Simulation summary

| Crystal | Space group | System | expt. | Method | Remark | Result |
|---|---|---|---|---|---|---|
| intermetallic PtPd₃Ni₄ | I4/mmm | - | - | EAM (force field) | - | volume 12.9 Å³/atom |
| Al2S3 | C2/m | neutral Al-on-S antisite (site 3 of 3), 60-atom cell, Al-rich | - | DFT-PBEsol | - | defect formation energy 2.21 eV |
| SrNi₄SbAs₂ | P4/mmm | As_Ni⁰ center, 32-atom cell, from the pure elements | - | DFT-PBEsol | - | defect formation energy 0.71 eV |
| Al₃AsSb₂ | P6₃mc | (101̄0) facet, 11.0 Å film | - | DFT-HSE06 | - | surface energy per unit area 0.54 J/m^2 |
| Pb2SnSTe2 | P3m1 | (11-20) surface, 11.0 Å film | - | DFT (LDA) | doubtful: it includes the strain energy of another functional's geometry | surface energy per unit area 0.44 J/m^2 |
| Ca2GeS4 | Ama2 | Ga substituting for Ge, 1 in 4 | - | DFT-HSE06 | - | calculated widest band gap in the vicinity of the Fermi level 3.597 eV; calculated ε(lowest unoccupied) − ε(highest occupied) 0.000 eV |
| intermetallic LaScAl₂ | P4/mmm | (110) facet, 10.0 Å film | - | DFT-r2SCAN | - | calculated electronic band gap 0.00 eV |
| VPt₃S₈ (vanadium platinum sulfide) | P3̄m1 | Rh_Pt center (site 1 of 2), 1 in 9 | - | r2SCAN+rVV10 | - | density of states within about 0.4 eV of the Fermi energy 0.337 states/eV per atom; spin polarization ratio near the Fermi energy 52.61 %; total magnetization of the cell 3.376 μB; highest spin magnetic moment among all atomic sites 1.374 μB |
| Ba₂Ca₂Cd₂AsPBi₂ | Cm | - | - | DFT-r2SCAN | - | hole conductivity effective mass (directional harmonic mean) 0.164 m_0; mixing enthalpy with respect to Cmc21 BaCaCdAsBi and Cmc21 BaCaCdPBi 0.640 meV/atom |
| In2PAs | Pca21 | - | - | DFT-r2SCAN | - | volume 24.8 Å³/atom |
| chromium aluminium carbide | R3̄m | (112̄0) facet, 8.4 Å film | - | DFT (LDA) | - | density of states within about 0.2 eV of the Fermi energy 0.794 states/eV per atom; spin polarization ratio near the Fermi energy 18.32 %; highest spin magnetic moment among all atomic sites 2.772 μB |
| intermetallic Hf₄ZrFe₅ | P4/mmm | - | - | TM | doubtful: it includes the strain energy of another functional's geometry | formation energy per atom -0.31 eV atom⁻¹ |
| intermetallic Ti₈NiIrCo₂ | I4/mmm | - | - | DFT-r2SCAN | - | density of states within about 0.4 eV of the Fermi energy 0.728 states/eV per atom; spin polarization ratio near the Fermi energy 1.09 %; highest spin magnetic moment among all atomic sites 1.106 μB |
| CuInW₂O₈ (copper indium tungsten oxide) | P2 | - | - | DFT-r2SCAN | - | length of lattice vector a 4.810 Å; b lattice parameter 5.811 Å; lattice constant c 4.986 Å |
| CsRb3OBr2 | Immm | - | - | DFT-r2SCAN | - | formation energy per atom -1.65 eV atom⁻¹ |
| TaMo₄S₁₀ (tantalum molybdenum sulfide) | Cm | V_S⁰ center (site 5 of 10), 30-atom cell | - | rVV10 | - | density of states within about 0.4 eV of the Fermi energy 0.286 states/eV per atom |
| silver(I) carbonate | P2₁/m | Ni_C center, 1 in 6 | - | DFT-r2SCAN | - | length of lattice vector a 3.210 Å; b lattice parameter 9.854 Å; lattice constant c 4.885 Å; mean distance between the dopant and its 3 nearest neighbours 1.811 Å; ΔV/V (per-atom volumes) 2.715 % |
| MnFe₂Ge (manganese iron germanide) | I4/mmm | - | - | PET-OMat-S (machine-learned potential) | - | volume 11.5 Å³/atom |
| intermetallic Y₃ScIn₄ | P4/mmm | (110) facet, 5.1 Å film | - | HSE12s | - | calculated electronic band gap 0.00 eV |
| Ba₃CaIr₂O₉ (barium calcium iridium oxide) | P3̄m1 | - | - | HISS | - | highest spin magnetic moment among all atomic sites 1.054 μB |
| CaLaZn | I4mm | (100) surface, 5.4 Å film | - | DFT-HSE06 | - | calculated electronic band gap 0.00 eV |
| intermetallic NbPt₂ | Immm | Pb_Nb center, 1 in 9 | - | DFT-PBEsol | - | density of states within about 0.4 eV of the Fermi energy 0.598 states/eV per atom |
| Y₂InP (yttrium indium phosphide) | R3̄m | (112̄0) facet, 7.7 Å film | - | DFT-HSE06 | - | vacuum work function 3.03 eV |
| Ba₃Bi₄O₁₂ (barium bismuth oxide) | Im3̄ | V_Ba⁰ center, 38-atom cell | - | DFT-PBEsol | - | average outward displacement of the defect's nearest neighbors 0.212 Å; maximum atomic displacement in the host lattice 0.348 Å |
| intermetallic IrCo₂AgAl₄ | R3̄m | (112̄0) facet, 10.4 Å film | - | DFT-HSE06 | - | vacuum work function 4.88 eV |
| ThFe₂Ge₂ (thorium iron germanide) | I4/mmm | - | a = 4.098, c = 10.222 Å (X-ray powder diffraction) | DFT-r2SCAN | - | length of lattice vector a 4.114 Å; lattice constant c 9.763 Å; volumetric mass density 9.826 g/cm³; average nearest-neighbor distance 2.502 Å; shortest nearest-neighbor distance 2.330 Å |
| mercury oxide | C2/c | V_O⁰ center, 36-atom cell, Hg-rich | - | r2SCAN+D3(BJ) | - | defect formation energy 0.47 eV |
| Y₅P₄S | I4/m | (110) facet, 12.5 Å film | - | DFT-r2SCAN | - | vacuum work function 3.30 eV |
| SnSi₅C₆ | C222 | - | - | DFT-r2SCAN | - | length of lattice vector a 4.471 Å; b lattice parameter 13.38 Å; lattice constant c 4.470 Å |
| Pb2TaRuO6 | R-3 | (11-20) surface, 11.3 Å film | - | DFT-PBEsol | - | surface energy per unit area 1.27 J/m^2 |
| SrAuP (strontium gold phosphide) | P6̄m2 | (112̄0) facet, 10.6 Å film | - | DFT-r2SCAN | - | density of states within about 0.2 eV of the Fermi energy 0.081 states/eV per atom |
| NbTi₂Sn₂S₁₀ (niobium titanium tin sulfide) | C2/m | nanosheet, 1 layer | - | DFT (LDA) | - | density of states within about 0.2 eV of the Fermi energy 0.179 states/eV per atom |